First-principles data

When Ba2SiSe5 (space group Cm, monoclinic) is calculated with HISS, the theoretical direct gap E_g,dir is 2.311 eV and the hole effective mass (harmonic mean over directions) is 0.792 m_e. We ran r²SCAN on Pt3Pd3Ag3AlIn2 (space group Cmm2, orthorhombic) and found that its elastic Debye temperature θ_D is 252.1 K. Measurements on unstrained TaP (I41md) find a highest zone-centre phonon of 411 cm⁻¹ (single crystal, Raman at room temperature). We ran r²SCAN on TaP (space group I41md) (-2.4% uniaxial strain along [110]) (remark: without LO-TO splitting) and found that its highest-frequency Γ mode without LO–TO splitting is 415 cm^-1. We ran PBEsol on BaCaMo4O8 (space group Amm2) and found that its lowest optical phonon frequency at Γ (imaginary shown as negative) is 83.75 cm^-1. When Zn4S3Te (space group I-42m, tetragonal) is calculated with PBEsol, the B_0 is 69 GPa. We ran MS-B86bl on W3Mo (space group Pm-3n, cubic) (remark: doubtful) and found that its density of states within about 0.2 eV of the Fermi energy is 0.403 states/eV per atom. We ran PBEsol on GaAlN2 (space group P3m1, trigonal) (external pressure of 9 GPa) (remark: doubtful) and found that its lattice thermal conductivity κ_L along c at 300 K is 142.2 W/mK. We ran r²SCAN on NaC2Se2 (space group C2/m, monoclinic) and found that its theoretical direct gap E_g,dir is 1.373 eV. We ran PBEsol on SrPdAg4 (space group P-6m2) and found that its B_0 is 88 GPa. When AsSeCl (space group P21/m) is calculated with LDA, the B_0 is 34 GPa. When MnRu2Bi (space group Fm-3m, cubic) is calculated with LDA, the average volume per atom is 15.2 Å^3/atom. When CaIn2O4 (calcium indate) (space group Cmcm, orthorhombic) is calculated with r²SCAN, the average volume per atom is 12.6 Å^3/atom. When ScAl4Sb4P (space group I-4) is calculated with HSE06, the theoretical E_g is 1.91 eV. We ran r²SCAN on ZrSbSe (space group Immm, orthorhombic) and found that its E_form is -1.08 eV/atom. When Ti3MoSi2 (space group Fmm2, orthorhombic) is calculated with r2SCAN+SOC, the average volume per atom is 15.0 Å^3/atom. When YZrCu2Ga2 (space group P-6m2, hexagonal) is calculated with r²SCAN, the lowest optical phonon frequency at Γ (imaginary shown as negative) is 74.84 cm^-1.